| crystal | symmetry | case | functional | remark | K$_{0}$ [GPa] | observed |
|---|---|---|---|---|---|---|
| Sc4GaN5 | R-3m | - | MACE-MPA-0 (machine-learned potential) | - | 200 | - |
| AuCu3-type YIn3 | Pm-3m | - | DFT (r2SCAN) | - | 60 | - |
| B$_{2}$NP | P3m1 | - | GFN1-xTB (tight binding) | - | 218 | - |
| Zn$_{2}$PbBi | Pm | - | PET-OMat-S (machine-learned potential) | doubtful | 47 | - |
| half-Heusler ScPtSb | F-43m | - | DFT (PBE) | - | 112 | - |
| Nb$_{3}$CN$_{2}$ | C2/m | - | PET-OMAD-S (machine-learned potential) | - | 288 | - |
| bcc iron | Im-3m | - | DFT (PBEsol) | - | 232 | bulk modulus 168.3 GPa (isothermal) |
| TiInP$_{2}$ | P4/mmm | - | rVV10 | - | 91 | - |
| Hf$_{6}$CO | P312 | - | MACE-MPA-0 (machine-learned potential) | - | 144 | - |
| LiCdBi | F-43m | on the lattice of LiMgBi | vdW-DF-cx | doubtful: the differences between the cells may be largely numerical noise or rounding | 38 | - |
| ScBiSe$_{2}$Te | R3m | - | PET-OMat-S+D3(BJ) (machine-learned potential) | - | 42 | - |
| HfTiCN | P4/mmm | - | DFT (PBEsol) | - | 277 | - |
| Te | C2/m | - | PBE+D3(BJ) | - | 50 | Te (P3121): bulk modulus 23 GPa (measurement temperature between 1 and 300 K) |
| In$_{2}$PSb | P-4m2 | - | PBE+D3 | - | 50 | - |
| B1 zirconium carbide | - | - | PET-OMAD-S (machine-learned potential) | - | 230 | bulk modulus 223.1 GPa |
| Sr$_{3}$GeSe$_{4}$ | Pm-3m | - | DFT (PBEsol) | - | 48 | - |
| Zn$_{2}$Ga$_{3}$AlO$_{8}$ | R-3m | - | SevenNet-0 (machine-learned potential) | - | 169 | - |
| Ba$_{3}$Ga$_{3}$Si$_{2}$VO$_{14}$ | P321 | - | SevenNet-0 (machine-learned potential) | - | 93 | - |
| Nb (niobium) | - | - | GFN1-xTB (tight binding) | - | 101 | bulk modulus 170.2 GPa (bcc) |
| B2 AuMn | Pm-3m | - | DFT (PBEsol) | not the ground state | 134 | - |
| Y$_{3}$GaN$_{4}$ | R-3m | - | DFT-LDA | - | 188 | - |
| MnFePd$_{2}$ | I-4m2 | - | PET-OMat-S (machine-learned potential) | not the ground state | 120 | - |
| YSc$_{2}$AlN$_{4}$ | R3m | - | DFT (PBE) | - | 192 | - |
| MnRu$_{3}$ | P4/mmm | - | PET-OMat-S (machine-learned potential) | - | 121 | - |
| NiCuAl$_{2}$ | P4/mmm | - | PET-OMat-S (machine-learned potential) | - | 137 | - |
| ZrCrN$_{2}$ | P-3m1 | - | MACE-MPA-0 (machine-learned potential) | not the ground state | 189 | - |
| AlYO$_{3}$ | P3m1 | - | MACE-MPA-0 (machine-learned potential) | doubtful: it relaxed to a cell whose proportions differ from the given one's by over 8% | 83 | AlYO3 (Pnma): bulk modulus 192 GPa |
| Zn$_{2}$BVO$_{6}$ | R3 | - | PET-OMat-S (machine-learned potential) | - | 128 | - |
| Al$_{4}$AsSb$_{3}$ | Amm2 | - | PET-MAD-S 1.6 (machine-learned potential) | - | 54 | - |
| rutile tin dioxide | P4$_{2}$/mnm | under an applied pressure of 8 GPa | PBE+D3(BJ) | - | 221 | SnO2 (P42/mnm) at ambient pressure: bulk modulus 212.3 GPa (single crystal, 298 K, ultrasonic pulse superposition) |
| TaSi5Ge6 | C2 | - | GFN1-xTB (tight binding) | - | 77 | - |
| Al$_{4}$P$_{2}$AsSb | Pmm2 | - | SevenNet-l3i5 (machine-learned potential) | - | 64 | - |